Computed values

Task: estimate the PET-OMat-S (machine-learned potential) result for GeSi4 (R3m) (remark: without LO-TO splitting).
Answer: ω_max(Γ) 491 cm^-1

Task: estimate the MACE-MPA-0 (machine-learned potential) result for B20 CoGe (remark: without LO-TO splitting).
Answer: ω_max(Γ) 277 cm^-1

Q: What does DFT (LDA) give for Mg3Y2As4 (P-43m) (remark: without LO-TO splitting)?
A: The ω_max(Γ) is 322 cm^-1.

Task: estimate the r2SCAN+D3(BJ) result for trigonal Te (P3221) (remark: without LO-TO splitting).
Answer: ω_max(Γ) 138 cm^-1
As measured, it has a highest zone-centre phonon of 140 cm⁻¹ (trigonal, 300 K, Raman scattering).

Task: estimate the PET-OMat-S (machine-learned potential) result for SiGe (R-3m) (uniaxial [11-20] strain of +2%) (remark: without LO-TO splitting).
Answer: ω_max(Γ) 457 cm^-1
When Si0.5Ge0.5 (diamond-type random alloy, Fd-3m) is measured, the highest zone-centre phonon is 490 cm⁻¹ (film, 300 K, Raman scattering).

Q: What does EAM (force field) give for Fe2PtNi9 (Cmmm) (remark: without LO-TO splitting)?
A: The ω_max(Γ) is 312 cm^-1.

Q: What does DFT-PBEsol give for scheelite-type HfSiO4 (remark: without LO-TO splitting)?
A: The ω_max(Γ) is 878 cm^-1.
When HfSiO4 (I41/amd) is measured, the highest zone-centre phonon is 1022 cm⁻¹ (powder, Raman spectroscopy).

Task: estimate the SevenNet-l3i5 (machine-learned potential) result for BaPbZr2O6 (Pmm2) (remark: without LO-TO splitting).
Answer: ω_max(Γ) 671 cm^-1